We ran HSEsol on Ca3Sr3As4P2 (No. 189) and found that its calculated band-gap energy is 0.3 eV.
When Sn3P4 (P-43m) (on the lattice of Ge3P4) is calculated with mTASK, the calculated band-gap energy is 0.4 eV.
When PdSe2 (Pbca) is measured, the band gap is 0.4 eV (powder, resistivity). We ran vdW-DF3-opt2 on PdSe2 (P21/c) and found that its calculated band-gap energy is 0.0 eV.
When Ti2IrSi3 (No. 123) (fixed Ru2IrSi3 cell) is calculated with MS2, the calculated band-gap energy is 0.0 eV.
We ran DFT (r2SCAN) on ordered NaSn0.5Ge0.5Cl3 (No. 146) (-0.5% uniaxial deformation along [1-100]) and found that its calculated band-gap energy is 4.1 eV.
When CrMoRu (Imma) is calculated with HSE12s, the calculated band-gap energy is 0.0 eV.
We ran r²SCAN+D3(BJ) on Lu6WO12 (No. 148) and found that its calculated band-gap energy is 3.0 eV.
When Mn3Rh (No. 221) (+2.25% equibiaxial strain in (001), other strain components zero) is calculated with PBEsol+DMFT, the calculated band-gap energy is 0.0 eV.